Formula & Symmetry & System & Theory & Remark & Result & lab value \\
\hline
YPt$_2$Al & P6$_3$/mmc, no. 194 & - & BLYP & - & DOS within ~0.2 eV of E$_F$ 0.525 states/eV per atom & - \\
carbon ditelluride & P4$_2$/mnm, no. 136 & at 0.5 GPa & TM & - & average electron effective mass 0.57 m_e & - \\
orthorhombic dichromium boride & - & +1.2% biaxial strain in the (001) plane & HSE & - & theoretical E$_g$ 0.00 eV & unstrained Cr2B (Fddd): band gap 0 eV (a metal, no gap) \\
Lu$_2$Si$_2$S$_7$ & C2/m, no. 12 & - & SevenNet-0 (machine-learned potential) & - & V/N 24.2 A^3/atom & - \\
ZrMnPt$_2$ & P4/mmm, no. 123 & - & GGA-PBEsol & without LO-TO splitting & top zone-centre optical mode 233 cm⁻¹ & - \\
HfZrTa2NbC5 & Imm2 & -3% biaxial strain in the (001) plane & PET-OMAD-S (machine-learned potential) & - & energy difference ΔE with respect to the unstrained lattice 36.78 meV per atom; mean biaxial stress (tension positive) -18.07 GPa & - \\
BaCaHf$_2$O$_6$ & Fm$\bar{3}$m, no. 225 & - & SevenNet-l3i5 (machine-learned potential) & - & V/N 14.3 A^3/atom & - \\
ordered inverse spinel zinc orthotitanate & - & -0.75% biaxial strain in the (001) plane & HSE & - & theoretical E$_g$ 4.18 eV & unstrained Zn2TiO4 (cubic inverse spinel, Fd-3m): optical gap 3.44 eV (direct Tauc plot, phase assigned within multiphase powder, diffuse reflectance Tauc plot) \\
Sc$_5$C$_3$N & P6$_3$mc, no. 186 & - & HSE & - & theoretical E$_g$ 0.63 eV & - \\
HfAlIr$_2$ & Fm$\bar{3}$m, no. 225 & - & CHGNet 0.3.0 (machine-learned potential) & - & V/N 15.9 A^3/atom & - \\
NbAg4 & R-3m & - & r²SCAN & - & E$_f$ 0.12 eV atom⁻¹ & - \\
TiNi$_2$Si$_6$ & P$\bar{3}$m1, no. 164 & - & r²SCAN & - & V/N 14.1 A^3/atom & - \\
WCo4Al5 & P4/mmm & - & BEEF-vdW & - & V/N 12.4 A^3/atom & - \\
ScSb$_3$Se$_4$Te$_2$ & - & freestanding sheet, +3% uniaxial strain in its plane, at right angles to a shortest lattice vector & LDA & - & orientationally averaged effective hole mass (harmonic average) 0.575 m_e & - \\
CsRbOsO$_4$ & I$\bar{4}$, no. 82 & - & HSE & - & theoretical E$_g$ 2.53 eV & - \\
Ba$_2$CaNbO$_6$ & C2/m, no. 12 & - & SevenNet-0 (machine-learned potential) & - & lowest zone-center optical phonon frequency (negative if imaginary) -30.80 cm⁻¹ & - \\
Au$_4$Ag$_2$In$_3$ & C2/m, no. 12 & - & rVV10 & doubtful: it includes the strain energy of another functional's geometry & E$_f$ -0.05 eV atom⁻¹ & - \\
Al3 Pd2 U1 & P6/mmm & - & r²SCAN & not the ground state & V/N 17.7 A^3/atom & - \\
Ti2RuNiP2 & I-42d & - & GGA-PBEsol & - & V/N 14.4 A^3/atom & - \\
Fe$_5$Ge & P$\bar{3}$m1, no. 164 & - & SCAN & doubtful & V/N 11.8 A^3/atom & - \\
beta-CuCNS & R3m & +0.8% uniaxial strain along [11-20] & GGA-PBEsol & - & V/N 16.7 A^3/atom & unstrained CuCNS (Pbca): volume 16.53 Å³/atom (diffraction) \\
HfSnO4 & P-4m2 & - & GW (G0W0@PBE) & - & theoretical E$_g$ 3.20 eV & - \\
Ba$_2$UCrO$_6$ & Fm$\bar{3}$m, no. 225 & - & r2SCAN+SOC & - & max. atomic spin moment m$_s$ 2.750 μB; maximum absolute site-resolved orbital moment m$_{orb}$ 0.444 μB & - \\
C$_7$H$_9$NO$_6$S & P$\bar{1}$, no. 2 & - & rVV10 & - & lowest zone-center optical phonon frequency (negative if imaginary) 50.91 cm⁻¹ & - \\
TlUF6 & R-3 & - & r²SCAN & - & magnetic moment per atom 0.12 μB/atom & - \\
MgMnCu4Al2 & P4/mmm & - & r²SCAN & not the ground state & reflectance at 589 nm 64.15 %; RI at 589 nm 2.231; k (589 nm) 3.802; RI at 193 nm 1.021; k (193 nm) 2.030 & - \\
KNaSr$_2$Cl$_6$ & R3, no. 146 & +1.5% uniaxial strain along [11-20] & PBEsol+D3(BJ) & - & average electron effective mass 0.43 m_e & - \\
Tl$_4$CdHgSi$_2$S$_8$ & P$\bar{4}$2m, no. 111 & - & r²SCAN & - & E$_f$ -0.63 eV atom⁻¹ & - \\
Al$_3$Te$_2$Se$_2$ & C2/m, no. 12 & - & vdW-DF3-opt2 & - & DOS within ~0.2 eV of E$_F$ 0.225 states/eV per atom & - \\
Mg$_3$RuPd$_2$Si$_3$ & P$\bar{6}$2m, no. 189 & - & GGA-PBEsol & - & lowest zone-center optical phonon frequency (negative if imaginary) 106.2 cm⁻¹ & - \\
GeClF3 & Cmc21 & at 3 GPa & r2SCAN0 & - & theoretical E$_g$ 7.35 eV & - \\
Pt$_2$Cu$_3$ & R$\bar{3}$m, no. 166 & - & PET-OMat-S (machine-learned potential) & - & lowest zone-center optical phonon frequency (negative if imaginary) 44.99 cm⁻¹ & - \\